- Cd₂Hg₃Te₆Zn (space group Cm, no. 8): LDA shortest distance between two atoms 2.611 Å
- cesium tin(IV) iodide double perovskite: PBE+D3(BJ) theoretical widest gap near the Fermi level 2.264 eV, theoretical gap between filled and empty levels 0.258 eV
- N₂ScY (space group P4/mmm, no. 123): PBE lattice constant a 3.348 Å, lattice constant c 4.720 Å, density 5.082 g/cm³, mean distance to the nearest neighbour 2.360 Å, shortest distance between two atoms 2.360 Å
- CuCrS₂ (copper chromium disulfide) (space group R3m, no. 160), neutral S on the Cu site, 28-atom cell: PBEsol theoretical gap between filled and empty levels 0.000 eV
- CuO₂Zn (space group P3m1, no. 156), N on the O site (next to 3 Cu and 1 Zn), 1 in 18: PBEsol density of states within about 0.4 eV of the Fermi level 0.706 states/eV per atom
- MgS₄SiZn (space group Imma, no. 74): r2SCAN volume 18.8 Å³/atom
- FeO₄Sr₂, thin (001)-oriented layer, about 12 Å thick (on the ordered crystal's own axes): PBEsol magnetic moment 0.48 μB/atom
- 1T'-tantalum ditelluride (space group C2/m, no. 12), (010) face, 5.4 Å film: PBEsol (remark: doubtful) density of states within about 0.4 eV of the Fermi level 0.515 states/eV per atom
- zinc blende gallium antimonide (space group F4̄3m, no. 216): PET-OMat-S+D3(BJ) (machine-learned potential) volume 28.8 Å³/atom
- InCl (indium(I) chloride) (space group Cmcm, no. 63): PBEsol volume 27.4 Å³/atom [observed: InCl (P213): volume = 29.56 Å³/atom (diffraction)]
- ordered GaTe₀.₅Se₀.₅ (space group P3̄m1, no. 164): PBE+D3(BJ) (remark: without LO-TO splitting) highest zone-center phonon 289 cm-1
- SD-Li₂NO₂P, Sn on the P site, 1 in 6: PBEsol net spin moment of the cell 1 μB, largest spin moment on one atom 0.186 μB
- NbO₅V (space group Cm, no. 8), (010) face, 5.5 Å film: PBE0+D3(BJ)-ATM theoretical band gap 4.07 eV
- HfN₃NbZr (space group Imm2, no. 44), (010) face, 6.8 Å film: PBEsol work function 2.38 eV
- schiavinatoite (BNbO₄), (110) face, 6.7 Å film: PET-OMAD-S (machine-learned potential) surface energy 1.43 J/m2
- C₃HfTi₂ (space group P3̄m1, no. 164), W on the Ti site, 12.5% W: PBE density of states within about 0.4 eV of the Fermi level 0.222 states/eV per atom
- ordered Mg₀.₇₅Cd₀.₂₅O (space group Pm3̄m, no. 221): MACE-MPA-0 (machine-learned potential) shear modulus (Hill average) 78.44 GPa, Young's modulus (Hill average) 198.5 GPa, energy of mixing from MgO and CdO in the Fm-3m structure 124.2 meV/atom, Poisson's ratio (Hill average) 0.265, longitudinal speed of sound in a polycrystal 7.211 km/s, transverse speed of sound in a polycrystal 4.075 km/s
- NaH (sodium hydride) (space group I4/mmm, no. 139), neutral Na vacancy defect, under +0.5% of biaxial strain in the (001) plane, 32-atom cell, H-rich: r2SCAN+rVV10 (remark: doubtful: it includes the strain energy of another functional's geometry) formation energy 2.90 eV
- Fe₂Ni (space group Cmme, no. 67): PBEsol formation energy 0.02 eV/atom
- rutile vanadium dioxide (space group P4₂/mnm, no. 136): PBEsol magnetic moment 0.33 μB/atom
- NiSi₂ (nickel disilicide) (space group Fm3̄m, no. 225), (111) face, 9.3 Å film: PBE (remark: doubtful: it includes the strain energy of another functional's geometry) surface energy 1.03 J/m2
- BiK₂NbO₆ (space group Fm3̄m, no. 225), Mo on the Nb site, 1 in 4: PBE substitution energy 1.77 eV
- Al₃AsInSb₃ (space group R3m, no. 160), (112̄0) face, 17.3 Å film: HSEsol theoretical smallest direct gap 0.901 eV
- anatase-type zirconia, neutral O vacancy defect, 30-atom cell, Zr-rich: PET-OMat-S (machine-learned potential) formation energy 1.09 eV
- Al6P3As2Sb (space group C2), (100) surface, 12.0 Å film: LAK ionization potential 5.58 eV
- 1T-hafnium diselenide, Cl on the Se site, 1 in 18: rev-vdW-DF2 theoretical widest gap near the Fermi level 0.446 eV, theoretical gap between filled and empty levels 0.000 eV [observed: undoped HfSe2 (P-3m1): band gap = 1.1 eV]
- Mg2CdZn3O6 (space group P31m), (10-10) surface, 9.9 Å film: PBEsol mean distance to the nearest neighbour 1.942 Å, distance between the film's outermost nuclei 8.667 Å, shortest distance between two atoms 1.866 Å
- orthorhombic zinc germanium nitride (space group Pna2₁, no. 33), (100) face, 8.2 Å film: PBE theoretical smallest direct gap 1.258 eV [observed: bulk ZnGeN2 (Pna21): band gap = 3.4 eV (direct)]
- rock-salt ZrC (space group Fm-3m), O substituting for C, 1 in 16: rVV10 density of states within about 0.4 eV of the Fermi level 0.188 states/eV per atom
- wurtzite indium antimonide: PBEsol lattice constant a 4.599 Å, lattice constant c 7.569 Å, density 5.668 g/cm³, mean distance to the nearest neighbour 2.821 Å, shortest distance between two atoms 2.821 Å [observed: InSb (F-43m): density = 5.78 g/cm³ (300 K); InSb (P63mc): a = 4.571, c = 7.522 Å (nanostructure, X-ray diffraction)]
- ordered KCl₀.₅Br₀.₅ (space group R3̄m, no. 166), neutral Br vacancy defect, 28-atom cell: PBEsol mean outward shift of the defect site's first shell of neighbours -0.005 Å, largest shift of a host atom 0.006 Å
- ordered Sb₂Se₁.₅Te₁.₅ (space group P1̄, no. 2), neutral Te vacancy defect (6-fold site), 30-atom cell, from the pure elements: PBE+rVV10L (remark: doubtful: it includes the strain energy of another functional's geometry) formation energy 1.31 eV